DFT results

Formula  Symmetry  Case  Functional  Remark  Result  expt.
rhombohedral Al4InN5  R3m, rhombohedral  same cell size and shape as InGa4N5  DFT-PBE  -  computed smallest direct gap 1.110 eV  Al0.8In0.2N (alloy, P63mc): band gap = 4.24 eV (film, along c, 300 K, spectroscopic ellipsometry)
monoclinic WVTiGe6  P2, monoclinic  -  RPBE  -  density of states within about 0.2 eV of the Fermi level 0.480 states/eV per atom  -
rhombohedral GaBP2  R3m, rhombohedral  (0001) biaxial strain, ε = +2%  DFT-PBE  -  energy relative to the unstrained cell 8.799 meV/atom; mean in-plane stress, positive in tension 4.264 GPa  -
tetragonal NbTi  I41/amd, tetragonal  -  rev-vdW-DF2  doubtful: it includes the strain energy of another functional's geometry  energy relative to the Cmmm order 0.119 meV/atom  -
cubic CdMg3S4  P-43m, cubic  under biaxial strain of -4.5% in the (111) plane, other dimensions fixed  DFT-PBEsol  -  static permittivity 6.7  -
hexagonal AlZr4N3  P63/mmc, hexagonal  same cell size and shape as Ti4AlN3  DFT-PBEsol  -  mean distance to the nearest neighbour 2.184 Å; mean distance from the Zr site to its first shell of neighbours 2.126 Å  -
tetragonal SnRuSr2O6  I4/m, tetragonal  at 2.5 GPa  DFT-PBEsol  -  change in volume -1.476 %  -
tetragonal V2SrBa2O6  I4/mmm, tetragonal  -  DFT-r2SCAN  -  net moment 0.00 μB/atom  -
Zr2TaMoSi4  Pmm2  -  AM05  -  density of states within about 0.2 eV of the Fermi level 0.524 states/eV per atom  -
Mg3SbH3  Pm-3m  -  GLLB-SC  -  mean electron mass 0.31 m_e  -
tetragonal dimanganese antimonide  -  ε_[001] = +3%, uniaxial  DFT-r2SCAN  -  density of states within about 0.4 eV of the Fermi level 0.603 states/eV per atom; largest spin moment on one atom 3.828 μB  unstrained Mn2Sb (P4/nmm): ordered moment = 2.13 μB (single crystal, for Mn, single-crystal neutron diffraction extrapolated to 0 K)
YFe3  R-3m  -0.8% biaxial strain in the (0001) plane  DFT-PBE  -  volume 15.0 Å³/atom  -
Sn5MgO6  P4mm  +2.25% biaxial strain in the (001) plane, other dimensions held  PET-OMAD-S+D3(BJ) (machine-learned potential)  -  energy relative to the unstrained cell 9.707 meV/atom; mean in-plane stress, positive in tension 4.055 GPa  -
orthorhombic Sn8AuPd  C222, orthorhombic  (001) biaxial strain, ε = -0.75%  DFT-PBEsol  -  volume 24.0 Å³/atom  -
gamma-platinum dibismuthide  -  -  DFT-PBEsol  -  density of states within about 0.2 eV of the Fermi level 0.387 states/eV per atom  -
A15 IrNb3  -  (001) biaxial strain, ε = -1.2%  DFT-PBEsol  doubtful: the k-mesh, or the interpolation on it, may be too coarse  density of states within about 0.2 eV of the Fermi level 0.658 states/eV per atom  -
brizziite (sodium metaantimonate)  -  -  DFT-r2SCAN  doubtful  hole mass (harmonic mean over directions) 4.333 m_e  -
hexagonal SnMgNa2  P63/mmc, hexagonal  under biaxial strain of +3% in the (0001) plane, other dimensions fixed  PET-OMat-S (machine-learned potential)  -  energy relative to the unstrained cell 10.96 meV/atom; mean in-plane stress, positive in tension 1.931 GPa  -
tetragonal InYN2  P4/nmm, tetragonal  -  DFT-r2SCAN  -  hole mass (harmonic mean over directions) 0.720 m_e  -
trigonal Li2ClBr  P3m1, trigonal  (0001) biaxial strain, ε = -1%  DFT-r2SCAN  without LO-TO splitting  top optical phonon 379 cm-1  -
Pd4Ni3  R-3m  -  DFT-PBEsol  -  volume 13.0 Å³/atom  -
4H-metallic silver  P63/mmc, hexagonal  -  EAM (force field)  -  volume 17.2 Å³/atom  volume = 18.04 Å³/atom (diffraction)
rhombohedral MnCdTe2  R3m, rhombohedral  -  DFT-PBE  not the ground state  energy of formation -0.27 eV/atom  -
Y8CrIn3  P63mc  -  DFT-PBE  -  volume 28.0 Å³/atom  -
rhombohedral HfTi4CN4  R3m, rhombohedral  (0001) biaxial strain, ε = -0.75%  PET-OMat-S (machine-learned potential)  -  energy relative to the unstrained cell 1.744 meV/atom; mean in-plane stress, positive in tension -3.676 GPa  -
Hf2ZrSe3Te3  P3m1  +1% biaxial strain in the (0001) plane, other dimensions held  r2SCAN+rVV10  -  density of states within about 0.2 eV of the Fermi level 0.125 states/eV per atom  -
rhombohedral SiGe  R3m, rhombohedral  (0001) biaxial strain, ε = +0.5%  DFT-r2SCAN  without LO-TO splitting  top optical phonon 464 cm-1  Si0.5Ge0.5 (diamond-type random alloy, Fd-3m): highest zone-centre phonon = 490 cm⁻¹ (film, 300 K, Raman scattering)
WAl  Cmcm  -  DFT-PBEsol  -  density 11.63 g/cm³; mean distance to the nearest neighbour 2.595 Å; lattice constant a 2.696 Å; lattice constant b 10.18 Å; lattice constant c 4.389 Å; mean distance from the Al site to its 2 nearest neighbours 2.570 Å  -
α-dilithium oxide  -  (110) biaxial strain, ε = +2.4%  HSE06+D3(BJ)  doubtful: it includes the strain energy of another functional's geometry  energy relative to the unstrained cell 17.91 meV/atom  -
PtPdGeSi  Pm  -  PET-OMat-S (machine-learned potential)  -  volume 16.0 Å³/atom  -
hexagonal strontium titanium trioxide (SrTiO3)  P63/mmc, hexagonal  ε_[1-100] = +2%, uniaxial  DFT-r2SCAN  -  lattice constant a 5.650 Å; lattice constant c 13.68 Å; density 4.899 g/cm³; mean distance to the nearest neighbour 2.083 Å; shortest distance from Sr to its first shell of neighbours 2.644 Å; longest distance from Sr to its first shell of neighbours 2.927 Å  unstrained SrTiO3 (cubic, Pm-3m): density = 5.15 g/cm³
zinc-blende aluminium nitride  -  (111) biaxial strain, ε = +2%  DFT-PBE  -  static permittivity 9.0  AlN (F-43m): static permittivity = 8.07 (film, from the ellipsometric dielectric function)